Computed values

Nb2Ga3 (P-1); PET-MAD-S 1.6 (machine-learned potential); lowest zone-center optical phonon frequency (negative if imaginary): 37.77 cm^-1
Y2MnAl4Ge2 (I4/mmm); SevenNet-0 (machine-learned potential); lowest zone-center optical phonon frequency (negative if imaginary): 60.52 cm^-1
Ga2B2N3Sb (R3m); HSE06; theoretical band gap Eg: 0.00 eV
C2N2S2Se (Pnma); MACE-MPA-0+D3(BJ) (machine-learned potential); volume: 19.9 Å³/atom [experimental value: volume 20.39 Å³/atom (diffraction)]
Mn4Fe7RhSi4 (P-43m); LDA; density of states within about 0.4 eV of the Fermi energy: 0.877 states/eV per atom; electron spin polarization in an energy window around EF: 78.11 %; largest atomic spin magnetic moment: 2.405 μ_B
CoPdNi4 (C2/m), uniaxially strained by +1.5% along [100]; HSE06; theoretical band gap Eg: 0.00 eV
In2GaAlO4 (I-4); PBEsol; volume: 15.1 Å³/atom
rock-salt YAs; LDA (remark: without LO-TO splitting); highest-frequency Γ mode without LO–TO splitting: 195 cm^-1
NiTa2O6 (P42/mnm); rMGGAC; net magnetic moment μ: 0.22 μB per atom
In2Ga3N4Sb (R3m); WC; density of states within about 0.2 eV of the Fermi energy: 0.118 states/eV per atom
PbHg3Te4 (Amm2), ordered variant in Imm2; rMS-RPBEl (remark: doubtful: it includes the strain energy of another functional's geometry); relative energy vs. Amm2 ordering: 0.054 meV/atom
AuInGeSe2S2 (C2), uniaxially strained by +0.8% along [100]; GLLB-SC; CBM effective mass: 0.16 m_0
Ca2FeO3Br (P4/nmm); r²SCAN+D3(BJ) (remark: not the ground state); c13: 23.97 GPa; c33: 45.78 GPa; c44: 29.55 GPa; largest atomic spin magnetic moment: 3.751 μ_B; Poisson's ratio from the Hill-averaged bulk and shear moduli: 0.218
MgTiAu4 (Cmmm); PBEsol; density of states within about 0.2 eV of the Fermi energy: 0.378 states/eV per atom; Hill-averaged shear modulus GH: 46.00 GPa; aggregate Young's modulus Y (VRH): 125.1 GPa; Poisson's ratio from the Hill-averaged bulk and shear moduli: 0.359; speed of sound (longitudinal, polycrystalline): 3.832 km s⁻¹; transverse sound velocity vt of the polycrystalline aggregate: 1.795 km s⁻¹
Mg2CdZnTe4 (Cm), uniaxially strained by -0.5% along [001]; HSE06; a: 16.78 Å; lattice parameter b: 4.531 Å; c: 7.804 Å; ρ_calc: 4.658 g/cc; mean nearest-neighbour (NN) spacing: 2.735 Å; minimum distance from Te to its nearest neighbors: 2.682 Å
Ga2Al5P7 (R3m), -2% uniaxial strain along [11-20]; r2SCAN; hole conductivity effective mass (directional harmonic mean): 0.356 m_0; strain-induced change in total energy: 3.791 meV/atom; σ (uniaxial, tension positive): -2.951 GPa
Ti2SiBiTe2 (P-4m2); rVV10; theoretical band gap Eg: 0.00 eV
Cu3As (Pm-3n); PBEsol; volume: 12.8 Å³/atom [experimental value: Cu3As (P-3c1): volume 13.48 Å³/atom (diffraction)]
ScCoGa5 (P4/mmm); HISS; density of states within about 0.2 eV of the Fermi energy: 0.217 states/eV per atom
Nb7Cu (I4/mmm), +1.8% [001]/[100] shear strain; PBEsol; density of states within about 0.2 eV of the Fermi energy: 1.028 states/eV per atom; strain-induced change in total energy: 0.837 meV/atom; τ_shear: 0.873 GPa
ZrHfGa4 (P6/mmm); rev-vdW-DF2 (remark: doubtful: it includes the strain energy of another functional's geometry); heat of formation: -0.42 eV per atom
Sn2VSe5S (Cm); r²SCAN+D3(BJ); net magnetic moment μ: 0.11 μB per atom
Au2HgSiSeTe3 (P1); PBEsol (remark: doubtful: the gap is so narrow that the bands may be inverted); hole conductivity effective mass (directional harmonic mean): 0.413 m_0
V4Fe5Ge (P4/mmm); TPSS (remark: doubtful); net magnetic moment μ: 0.38 μB per atom